Experiment gives Cd0.5Zn0.5S0.5Se0.5 (wurtzite, P63mc) a band gap of 2.45 eV (film, 300 K, optical transmission). CdZnSSe (P3m1) (+3% biaxial strain in the (11-20) plane, other dimensions held) was studied in HSE06@PBE, where its calculated minimum direct band gap equals 1.357 eV.
Mg3Al2N4 (C2/c) (-3% uniaxial strain along [001]) was studied in PBE0, where its calculated minimum direct band gap equals 4.722 eV.
Experimentally, BP (F-43m) has a smallest direct gap of 4.25 eV (film, photo- and electroreflectance). Within GW (G0W0 from PBE), zinc-blende BP (uniaxial strain ε = -1.5% along [111]) is found to have a calculated minimum direct band gap of 4.133 eV.
K3GaSe3 (P21/c) (-4.5% biaxial strain in the (010) plane, other dimensions held) was studied in HSE06@PBE, where its calculated minimum direct band gap equals 3.296 eV.
Within LAK, Ti2HfPb3O9 (Cmmm) is found to have a calculated minimum direct band gap of 2.735 eV.
Within HSE06, CaSnTi2O6 (Pmm2) is found to have a calculated minimum direct band gap of 3.191 eV.
Experimentally, SbSI (Pnma) has a smallest direct gap of 1.88 eV (paraelectric, along c, 298 K, E parallel to c, absorption edge). paraelectric SbSI (Pnma) was studied in r2SCAN+rVV10, where its calculated minimum direct band gap equals 1.966 eV.
Within r²SCAN, ordered Hf0.5Ti0.5Sn0.5Si0.5O4 (I-4m2) (at 8 GPa) is found to have a calculated minimum direct band gap of 3.400 eV.
Within PBE0@PBE, ordered In0.5Ga0.5YN2 (P-42m) is found to have a calculated minimum direct band gap of 2.219 eV.
ordered Ge2.5Si0.5N4 (R-3m) was studied in LDA, where its calculated minimum direct band gap equals 1.953 eV.
Pt3CaSrO8 (R3m) was studied in revPBE, where its calculated minimum direct band gap equals 0.943 eV.
ScSb3Se2Te4 (Pm) was studied in r2SCAN+rVV10, where its calculated minimum direct band gap equals 0.784 eV.
TaCu3Se3S (R3m) (under biaxial strain of +0.5% in the (11-20) plane) was studied in PBE, where its calculated minimum direct band gap equals 2.083 eV.
As measured, BN (hexagonal (layered), P63/mmc) has a smallest direct gap of 6.42 eV (film, 300 K, photocurrent excitation spectroscopy). Within B3LYP, w-BN (P63mc) is found to have a calculated minimum direct band gap of 10.46 eV.
Within GLLB-SC, ordered Ge0.8125Si0.1875 (Cm) is found to have a calculated minimum direct band gap of 0.327 eV.
Zn2As2O7 (C2/m) was studied in HSE06@PBE, where its calculated minimum direct band gap equals 3.959 eV.
Within PBE+D3(BJ), LuAgH2F2 (R3m) is found to have a calculated minimum direct band gap of 2.726 eV.
Within LDA, ordered SrZr0.5Ti0.5O3 (P4/mmm) is found to have a calculated minimum direct band gap of 2.398 eV.
Experiment gives unstrained GeS (Pnma) a smallest direct gap of 1.59 eV (single crystal, 295 K, photoreflectance). Within GW (G0W0 from PBE), orthorhombic GeS (Pnma) (+1% biaxial strain in the (100) plane) is found to have a calculated minimum direct band gap of 1.742 eV.
Experimentally, WSSe (alloy, P63/mmc) has an optical gap of 1.77 eV (1 layer, micro-photoluminescence peak). WSSe (Cm) (+3% uniaxial strain along [010]) was studied in GW (G0W0 from PBE), where its calculated minimum direct band gap equals 1.875 eV.
ordered Mg0.75Zn0.25O (Pm-3m) was studied in LDA+U, where its calculated minimum direct band gap equals 3.379 eV.
A 2D sheet of GeBi2Te4 (biaxial strain ε∥ = +1%) was studied in HSE06@PBE, where its calculated minimum direct band gap equals 1.436 eV.
As measured, HfSe2 (P-3m1) has a smallest direct gap of 2.02 eV (1T, reflectivity). Within HSE06, 1T-HfSe2 (P-3m1) is found to have a calculated minimum direct band gap of 2.188 eV.
ordered W0.75Mo0.25Se2 (P-6m2) (using the W3MoS8 cell parameters) was studied in r2SCAN+rVV10, where its calculated minimum direct band gap equals 1.677 eV.
PbCs4CTe (R3m) was studied in PBEsol+D3(BJ), where its calculated minimum direct band gap equals 1.036 eV.
Experiment gives unstrained CdS (P63mc) a band gap of 2.4 eV (295 K). Within PBE+D3, wurtzite CdS (P63mc) (under biaxial strain of +1.5% in the (0001) plane) is found to have a calculated minimum direct band gap of 1.042 eV.
Experimentally, SnO2 (P42/mnm) has a band gap of 3.6 eV (300 K, optical). Within WC, SnO2 (P42/nmc) is found to have a calculated minimum direct band gap of 1.103 eV.
Sr3AsSb (Pm-3m) (at 0.5 GPa) was studied in HSE06, where its calculated minimum direct band gap equals 0.828 eV.
Pd3Mg2O8 (P63mc) (+3.38% shear deformation between [1-100] and [0001]) was studied in PBE0@PBE, where its calculated minimum direct band gap equals 3.221 eV.
Within LDA, ordered Mg0.5Zn0.5Cl2 (C2/m) is found to have a calculated minimum direct band gap of 4.217 eV.
Within PBE, ordered GeS0.5Te0.5 (Cm) (under biaxial strain of -1% in the (100) plane) is found to have a calculated minimum direct band gap of 0.483 eV.
PtK2C2 (P-3m1) was studied in GW (G0W0 from PBE), where its calculated minimum direct band gap equals 1.552 eV.